O4TaY in Pmn21, orthorhombic / PBEsol / Debye temperature derived from elastic moduli 250.1 K
sidorenkite (CMnNa3O7P) / PBEsol / largest local spin magnetic moment μ_spin 4.475 μB
Nb2VRe in P2/m, +1% uniaxial strain along [010] / PBE / near-Fermi-level density of states (DOS, window half-width ≈ 0.2 eV) 0.738 states/eV per atom / mean magnitude of the group velocity on the Fermi surface 5.137 10⁵ m/s
Ba2ZrTiO6 in P4/mmm, -1% biaxial strain in the (001) plane / PBE (remark: doubtful) / directionally averaged hole effective mass (harmonic mean) 1.290 m₀
CaO3Ti in R-3, rhombohedral / PBEsol / lowest zone-center optical phonon frequency (negative if imaginary) 187.5 1/cm / average high-frequency dielectric constant 4.755 / static refractive index n(0) averaged over directions 2.181 / linear birefringence (e-ray index minus o-ray index) -0.244; vs measured: CaO3Ti (Pnma): electronic permittivity 6 (300 K); CaO3Ti (orthorhombic, Pnma): refractive index 2.33 (at 589 nm); CaO3Ti (perovskite, Pnma): size of the birefringence 0.017 (at 589 nm)
C2GePb3 in P3m1, trigonal / PET-OMAD-S (machine-learned potential) / Voigt–Reuss–Hill shear modulus 19.62 GPa / aggregate Young's modulus Y (VRH) 53.16 GPa / elastic stiffness coefficient c11 93.33 GPa / elastic stiffness coefficient c12 42.69 GPa / elastic stiffness coefficient c13 42.23 GPa / elastic stiffness coefficient c33 109.0 GPa
GeMgO6Sn4 in P4mm, tetragonal, at 6 GPa / rev-vdW-DF2 / volume per atom 14.7 Å3/atom
ordered Ta0.2Nb0.8C in C2/m, monoclinic, constrained to the TaNb4N5 lattice / PBEsol / average distance from each atom to its closest neighbor 2.179 Å / average C-site bond length (6 nearest neighbors) 2.192 Å
In5GaPAs5 in P3m1 / PET-OMat-S+D3(BJ) (machine-learned potential) (remark: without LO-TO splitting) / ω_max(Γ) 315 1/cm
zeta-Nb2O5 / PBEsol / unit-cell parameter a 12.79 Å / unit-cell edge length b 4.882 Å / c-axis length 5.545 Å / mass per unit volume 5.265 g/cc / average distance from each atom to its closest neighbor 1.862 Å / conventional unit cell angle β 104.4 °; vs measured: a = 12.73 Å (crystal structure determination, on the paper's own axes), density 5.29 g/cm³ (B, X-ray)
MoSe2, sheet, -0.5% uniaxial strain along a shortest lattice vector / GFN1-xTB (tight binding) / lowest zone-center optical phonon frequency (negative if imaginary) 140.3 1/cm
As5Ga4In2P in Pm, monoclinic, +0.8% (001) biaxial strain / PET-MAD-S 1.6 (machine-learned potential) / volume per atom 24.5 Å3/atom
Be3HgS2Se2 in Pmm2, orthorhombic / PBEsol (remark: doubtful) / directionally averaged hole effective mass (harmonic mean) 0.626 m₀
ordered AlP0.875As0.125 in Cm, monoclinic / PBEsol (remark: doubtful) / electron effective mass m* 0.20 m₀
N2SiZn in R3m, rhombohedral, -2.4% (0001) biaxial strain / PET-MAD-S 1.6 (machine-learned potential) / total energy per atom referenced to zero strain 16.27 meV per atom / direction-averaged in-plane stress σip (positive for tension) -10.85 GPa
Cd2S2SeZn in P3m1, trigonal / GW (G0W0 from PBE) / calculated direct band gap 1.283 eV
Cd2HgSeTe2 in I-4m2, tetragonal, constrained to the HgZn2SeTe2 lattice / PET-OMat-S (machine-learned potential) (remark: without LO-TO splitting) / ω_max(Γ) 204 1/cm
cubic perovskite CdCsF3, under uniaxial strain of +1.2% in the [001] direction / PBE / total energy per atom referenced to zero strain 0.595 meV per atom / uniaxial stress σ (positive in tension) 0.799 GPa
GeSi3Ti3V in Pm, monoclinic / PBEsol / heat of formation -0.68 eV atom⁻¹
ordered In0.5Ga0.5S in I222, orthorhombic / PET-OMAD-S (machine-learned potential) / lowest zone-center optical phonon frequency (negative if imaginary) -57.90 1/cm
AlInSe3 in P63/mmc, hexagonal / PET-OMAD-S (machine-learned potential) / lowest zone-center optical phonon frequency (negative if imaginary) -81.06 1/cm
LaAlO3 in I4/mcm / PET-OMAD-S (machine-learned potential) / volume per atom 11.0 Å3/atom; vs measured: LaAlO3 (Pm-3m): volume 11.08 Å³/atom (diffraction)
ordered Cd0.5Zn0.5O in P4mm, tetragonal, constrained to the CdSnO2 lattice / r2SCAN+rVV10 / near-Fermi-level density of states (DOS, window half-width ≈ 0.2 eV) 0.160 states/eV per atom / mean magnitude of the group velocity on the Fermi surface 4.609 10⁵ m/s
ordered Hf1.5Zr0.5N in Amm2, orthorhombic, at 20 GPa / r2SCAN / distance from zirconium to the furthest atom in its first coordination sphere 2.220 Å / volumetric strain -7.988 %
ordered AlP0.5As0.5 in R3m, rhombohedral / GFN1-xTB (tight binding) / volume per atom 21.4 Å3/atom
AlCl2NbSb2 in P2/m, monoclinic / rev-vdW-DF2 / volume per atom 24.7 Å3/atom
PtRu in P-6m2, hexagonal, at 2 GPa / r2SCAN / calculated bandgap 0.00 eV
FNbSe2 in P212121, orthorhombic / PBEsol / calculated direct band gap 0.527 eV
Se3W in P4/nmm, tetragonal / PBE / near-Fermi-level density of states (DOS, window half-width ≈ 0.2 eV) 0.325 states/eV per atom
As2CCa3Zr in P-6m2, hexagonal / r2SCAN / near-Fermi-level density of states (DOS, window half-width ≈ 0.2 eV) 0.304 states/eV per atom
B3Ir5Ni2Rh5 in Pmma, orthorhombic / PBE / magnetic moment per atom 0.00 Bohr magnetons per atom
In6SSe5, 2D slab, -1.2% in-plane biaxial strain / HSE06@PBE / calculated direct band gap 2.770 eV